Computed values

crystal	space group	case	experimental value	method	remark	result
Sn2CSi	P-4m2, #115	-	-	DFT-PBEsol	-	density of states within about 0.4 eV of the Fermi level 0.149 states/eV per atom
BiSbTe3	-	2D sheet, 2L, parallel orientation, Te eclipsing Te	-	PBE+D3(BJ)	doubtful	ionization energy 4.93 eV
layered perovskite Li2SrTa2O7	I4/mmm, #139	-	volume = 11.83 Å³/atom (diffraction)	SevenNet-l3i5 (machine-learned potential)	-	volume 12.3 Å³/atom
Cd2Hg2S2TeSe	Pm, #6	m/n superlattice, m = 1, n = 1	-	PET-MAD-S 1.6 (machine-learned potential)	-	bulk modulus 48 GPa
WS2	P63/mmc, #194	-	WS2 (single layer, P63/mmc): hole mass = 0.4 m_e (monolayer, film, 110 K, ARPES)	GLLB-SC	-	hole mass (harmonic mean over directions) 0.660 m_e
K2PtS2	Immm, #71	-	-	DFT (LDA)	doubtful	hole mass (harmonic mean over directions) 1.311 m_e
MgSiN2	P3m1, #156	-	MgSiN2 (wurtzite-type superstructure, orthorhombic, Pna21): band gap = 5.6 eV (powder, X-ray absorption and emission spectroscopy)	HSE06@PBE	-	theoretical band gap 2.99 eV
Li2CuAgF4	P-6m2, #187	m/n superlattice, m = 1, n = 1	-	DFT-PBE	doubtful: it includes the strain energy of another functional's geometry	energy of formation -1.86 eV/atom
HfZrCN	Pm	2 + 2 superlattice	-	DFT (r2SCAN)	-	mean distance from Hf to its 6 nearest neighbours 2.295 Å; mean distance from Zr to its 6 nearest neighbours 2.324 Å
LaLuGeI2	-	2D sheet, 2L, parallel orientation, I eclipsing I	-	hybrid DFT (HSE06)	doubtful: the run may have ended in a false, metastable or unconverged electronic or spin state	electron affinity 4.03 eV
Pt2SeTe	-	2D sheet	-	PBE+D3(BJ)	-	theoretical band gap 0.00 eV
MgCdS2	I-42d, #122	-	-	DFT-PBEsol	-	hole mass (harmonic mean over directions) 0.499 m_e
cubic SrZrO3	Pm-3m, #221	-	-	GLLB-SC	-	mean electron mass 0.59 m_e
MoSe2	-	sheet, two layers, parallel, Se over a hollow	-	HSE06@PBE	-	theoretical band gap 1.71 eV
BiSbSeTe2	-	sheet, two layers, turned 180°, Te over Bi	-	PBE+D3	doubtful	ionization energy 5.79 eV
ScAlN2	I41/amd, #141	-	-	SevenNet-0+D3(BJ) (machine-learned potential)	-	volume 9.9 Å³/atom
GaTe	-	sheet, two layers, parallel, Te over a hollow	-	PBE0@PBE	-	theoretical band gap 2.02 eV
Y2InN3	Immm	-	-	DFT-PBE	-	lattice constant a 3.441 Å; lattice constant b 4.882 Å; lattice constant c 10.16 Å; density 6.509 g/cm³; mean distance to the nearest neighbour 2.411 Å; mean distance from In to its 6 nearest neighbours 2.432 Å
Bi2Te3	-	sheet, two layers, parallel, Te over Te	-	HSEsol	-	ionization energy 5.51 eV
Ga2SbAs	P-4m2	2 + 2 superlattice	-	DFT-PBE	-	volume 26.8 Å³/atom
InSe	-	2D sheet, two monolayers stacked with a 180° twist, selenium over hollow sites	-	DFT (r2SCAN)	-	electron affinity 4.50 eV
CdF2	-	sheet, two layers, turned 180°, F over Cd	-	HSEsol	doubtful	ionization energy 10.09 eV
vacancy-ordered double perovskite Cs2WCl6	Fm-3m	-	-	DFT-PBEsol	doubtful	density of states within about 0.4 eV of the Fermi level 0.791 states/eV per atom
Ru4Ir2CoNi	P4/mmm	1 + 1 superlattice	-	MACE-MPA-0 (machine-learned potential)	-	volume 13.4 Å³/atom